tetragonal BaGd₂O₅Pd (P4/mbm) was studied in DFT-r2SCAN (remark: without LO-TO splitting), where its highest Γ-point phonon frequency equals 697 cm-1.

bütschliite C₂CaK₂O₆ was studied in DFT-r2SCAN (remark: without LO-TO splitting), where its highest Γ-point phonon frequency equals 1432 cm-1. Measurements on it find a highest zone-centre phonon of 1401 cm⁻¹ (Raman spectroscopy).

Within r2SCAN + spin-orbit coupling, electrons in AgCuGeSe3 (Cc) (remark: The undoped crystal's own electrons and holes change the coefficient by 10 μV/K or more up to 10¹⁸ per cm³ at 300 K, up to 10¹⁹ at 600 K and up to 10²⁰ at 900 K, and the second set's often at heavier doping and lower temperature too. Those values hang on the gap, and on giving electrons and holes the same relaxation time. r2SCAN usually makes a gap too narrow. HSE06 gives these bands a gap of 0.41 eV) is found to have a (S²σ/τ)_max at room temperature of 5.6 ×10¹⁰ W/(m K² s), a (S²σ/τ)_max at T = 600 K of 15 ×10¹⁰ W/(m K² s) and a (S²σ/τ)_max at T = 900 K of 23 ×10¹⁰ W/(m K² s).

N-type carriers in rhombohedral BiCaO₃ (R3) was studied in HSE06 + spin-orbit coupling, where its thermoelectric power at 900 K and a carrier density of 1e+18 cm⁻³ equals -676 μV/K, its thermoelectric power at 900 K and a carrier density of 1e+19 cm⁻³ equals -478 μV/K, its thermoelectric power at 900 K and a carrier density of 1e+20 cm⁻³ equals -284 μV/K and its thermoelectric power at 900 K and a carrier density of 1e+21 cm⁻³ equals -116 μV/K.